When the (112̄0) facet of rhombohedral germanium(II) selenide (7.8 Å film) is calculated with GGA-PBEsol, the electron affinity is 4.19 eV. As measured, GeSe (Pnma) has an electron affinity of 4.27 eV (ionisation energy less the band gap).
When the (100) facet of tetragonal GaSb (gallium(III) antimonide) (space group #119) (10.9 Å film) is calculated with DFT-LDA (remark: doubtful: it includes the strain energy of another functional's geometry), the surface energy γ is 0.55 J/m².